Simulation summary

- Fe₅Co₄Ni [Cmmm, #65], biaxially strained by +1.6% in the (001) plane: PBEsol magnetic moment per atom 2.12 Bohr magnetons per atom [experiment: unstrained Fe5Co4Ni (alloy, Im-3m): saturation moment per atom = 2.126 μB (300 K, VSM saturation at room temperature)]
- CSi5N8 [I-4], -1.5% uniaxial strain along [001], other dimensions held: PBEsol (remark: doubtful) directional harmonic mean hole mass ⟨1/mh*⟩⁻¹ 1.422 mₑ
- MoWO₅ [I4mm, #107], external pressure of 3 GPa: PBE cell parameter a 5.255 Å, c-axis lattice parameter 8.917 Å, volumetric mass density 4.853 g cm⁻³, mean nearest-neighbour distance 1.871 Å, average Mo-site bond length (5 nearest neighbors) 1.892 Å
- Co₃LaB [Pm3̄m, #221]: LDA minimum optical phonon frequency ω_min at the Γ point (imaginary modes negative) 92.09 1/cm
- Zn2SnGeO6 [R3]: PBE cell parameter a 5.215 Å, c-axis lattice parameter 14.09 Å, volumetric mass density 6.276 g cm⁻³, mean nearest-neighbour distance 1.972 Å, minimum first-shell distance around Zn 2.011 Å, maximum first-shell bond length around zinc 2.281 Å
- SnSi₂ [I4/mmm, #139]: PET-OMAD-S (machine-learned potential) total energy with respect to the P3̄m1 structure 143.4 meV/atom
- ordered LuTa₀.₅Nb₀.₅O₄ [Immm, #71]: PET-OMAD-S (machine-learned potential) atomic volume 12.9 Å³/atom
- Fe₃Ni₂ [P4/mmm, #123], biaxially strained by +1.2% in the (001) plane: PBE atomic volume 11.5 Å³/atom
- Hf2ZrSe6 [P-3m1], -3% biaxial strain in the (0001) plane, other dimensions held: PBE+D3(BJ) strain energy 19.73 meV/atom, half-trace of the in-plane stress tensor (compression negative) -4.346 GPa
- NaBaCePO₆ [F4̄3m, #216], at the lattice parameters of NaBaCeSbO₆: PBEsol calculated energy gap 0.77 eV
- ordered Mg₀.₅Zn₀.₅SiAs₂ [I4̄, #82], uniaxial strain ε = -3.6% along [110]: r2SCAN (remark: doubtful) electron effective mass m* 0.25 mₑ
- FeSi-type CoSi, uniaxial strain ε = -3% along [001]: PBEsol atomic volume 10.5 Å³/atom
- Hf₂TiSe₆ [P3̄m1, #164], biaxially strained by +1.6% in the (112̄0) plane: PBE+D3(BJ) strain energy 2.787 meV/atom, half-trace of the in-plane stress tensor (compression negative) 1.275 GPa
- zinc-blende AlP [F-43m]: PBE+D3 calculated energy gap 1.67 eV [experiment: band gap = 2.45 eV (300 K)]
- zinc-blende GaN, external pressure of 4.5 GPa: LDA atomic volume 10.8 Å³/atom [experiment: GaN (P63mc) at ambient pressure: volume = 11.52 Å³/atom (diffraction)]
- cubic ZrO₂: WC electron effective mass m* 0.80 mₑ
- monoclinic GaAlO₃, uniaxial strain ε = +0.8% along [100]: CHGNet 0.3.0+D3(BJ) (machine-learned potential) strain energy 0.194 meV/atom, applied uniaxial stress (σ > 0 for tension) 0.795 GPa
- AgCuAl [P3m1], +4.5% shear strain between [1-100] and [11-20]: LDA (remark: doubtful: the k-mesh, or the interpolation on it, may be too coarse) density of states N(E) averaged over approximately EF ± 0.2 eV 0.293 states/eV per atom
- Ga5As3Sb2 [Cm], -0.75% biaxial strain in the (001) plane: PBE calculated energy gap 0.00 eV [experiment: GaAs0.6Sb0.4 (alloy, F-43m): band gap = 0.95 eV (298 K, E0 transition; flash-evaporated films and bulk samples, optical measurement)]
- TiTaAl2 [Pmmm]: PBEsol calculated energy gap 0.00 eV
- LaYAl₂O₆ [R32, #155], biaxially strained by -3% in the (101̄0) plane: PBEsol c-axis lattice parameter 12.47 Å, volumetric mass density 6.255 g cm⁻³, mean nearest-neighbour distance 1.960 Å, (101̄0) out-of-plane strain 1.907 %
- TiGeN₂O [Cm, #8], [001], [010] shear strain component = +4.5%: revPBE directional harmonic mean hole mass ⟨1/mh*⟩⁻¹ 1.532 mₑ
- alpha-cristobalite SiO₂: r2SCAN (remark: doubtful: it includes the strain energy of another functional's geometry) total energy with respect to the P3221 structure 8.81 meV/atom
- InCrV₂O₈ [C2/m, #12], biaxially strained by -3% in the (001) plane: PBEsol atomic volume 12.0 Å³/atom